Simulation summary

According to GFN1-xTB (tight binding), GeSi4C5 (space group P3m1) ((0001)-plane biaxial strain: +1%) has an average volume per atom of 11.7 Å3/atom. At the PBE+D3(BJ) level, AuGaSe2 (space group P-6m2) shows an average volume per atom of 26.8 Å3/atom. According to r2SCAN+D3(BJ), NaCl-type barium selenide ((001)-plane biaxial strain: +1.5%) has an average volume per atom of 37.3 Å3/atom. Measurements on unstrained BaSe (Fm-3m) find a volume of 35.94 Å³/atom (diffraction). At the LDA level, B2 AgCd shows an average volume per atom of 17.5 Å3/atom. As measured, AgCd (Pm-3m) has a volume of 18.46 Å³/atom (diffraction). At the PBE level, GaAl3S6 (space group R3) shows an average volume per atom of 17.8 Å3/atom. At the PBE level, VNbC2 (space group P-6m2) (at 5 gigapascals) shows an average volume per atom of 10.3 Å3/atom. At the PET-OMAD-S (machine-learned potential) level, Pb2ZrSnO6 (space group R3m) shows an average volume per atom of 14.1 Å3/atom. At the PBEsol level, PtNiGe2 (space group P21/c) (-3.6% uniaxial strain along [001]) shows an average volume per atom of 14.5 Å3/atom. At the MEAM (force field) level, Fe3Co2Ni (space group P2/m) shows an average volume per atom of 11.6 Å3/atom. According to rev-vdW-DF2, WBiI (space group P-6m2) (at 4 gigapascals) has an average volume per atom of 23.8 Å3/atom. According to MACE-MPA-0 (machine-learned potential), Pt4SiGe3 (space group I4mm) has an average volume per atom of 15.8 Å3/atom. At the PBE level, perovskite potassium nickel trifluoride (remark: doubtful) shows an average volume per atom of 13.1 Å3/atom. According to MACE-MPA-0 (machine-learned potential), Sn2GeSiO8 (space group Cmmm) ((010)-plane biaxial strain: -0.5%) has an average volume per atom of 10.6 Å3/atom. At the PET-OMat-S (machine-learned potential) level, InGaAsSb (space group P3m1) shows an average volume per atom of 30.0 Å3/atom. At the r2SCAN+rVV10 level, Mg3GaAlO6 (space group R3m) (+1% axial strain in the [0001] direction) shows an average volume per atom of 10.8 Å3/atom. According to rev-vdW-DF2, W3ReSe8 (space group Pmm2) has an average volume per atom of 20.9 Å3/atom. According to rev-vdW-DF2, GaSe (space group P63/mmc) (+1% biaxial strain in the (11-20) plane) has an average volume per atom of 21.9 Å3/atom. Experiment gives unstrained GaSe (P-6m2) a volume of 24.14 Å³/atom (diffraction). At the SevenNet-l3i5 (machine-learned potential) level, Sr2HfZrO6 (space group Pmna) shows an average volume per atom of 14.2 Å3/atom. At the MACE-MPA-0 (machine-learned potential) level, GeZr2SiO8 (space group Imm2) shows an average volume per atom of 11.0 Å3/atom. At the SevenNet-l3i5 (machine-learned potential) level, TaNb3O8 (space group Cmmm) ((001)-plane biaxial strain: +1%) shows an average volume per atom of 12.3 Å3/atom. According to PBEsol, TaNbTi2Si4 (space group Pmmm) (at 2.5 gigapascals) has an average volume per atom of 14.7 Å3/atom. At the LAK level, VTaNbC3 (space group I4mm) shows an average volume per atom of 10.9 Å3/atom. According to PET-OMAD-S (machine-learned potential), LuIn3 (space group Pm-3m) has an average volume per atom of 23.2 Å3/atom. Experiment gives it a volume of 23.59 Å³/atom (diffraction). According to PBEsol, Ba2Fe2OS2F2 (space group I4/mmm) has an average volume per atom of 17.3 Å3/atom. Measurements on it find a volume of 18.03 Å³/atom (diffraction). According to PET-OMAD-S (machine-learned potential), TaNb3N4 (space group P-6m2) has an average volume per atom of 10.7 Å3/atom. At the PBEsol level, BePr3PSe4 (space group P-43m) (at 1 gigapascals) shows an average volume per atom of 26.0 Å3/atom. At the SevenNet-l3i5 (machine-learned potential) level, NaAlSi (space group P4/nmm) shows an average volume per atom of 20.8 Å3/atom. Experimentally, it has a volume of 21.03 Å³/atom (diffraction). According to revTPSS, AgBiO2 (space group R-3m) has an average volume per atom of 18.4 Å3/atom. According to PET-OMat-S (machine-learned potential), InAlN2 (space group P3m1) (P3m1 ordering, 12% unlike pairs) has an average volume per atom of 13.3 Å3/atom. At the PBEsol level, ZrSn3C4 (space group Pm) (at 3 gigapascals) shows an average volume per atom of 14.7 Å3/atom. At the PBE+U level, gadolinium bromotungstate (space group P-1) shows an average volume per atom of 19.3 Å3/atom. According to SevenNet-l3i5 (machine-learned potential), HgZn2O3 (space group Cm) has an average volume per atom of 14.2 Å3/atom.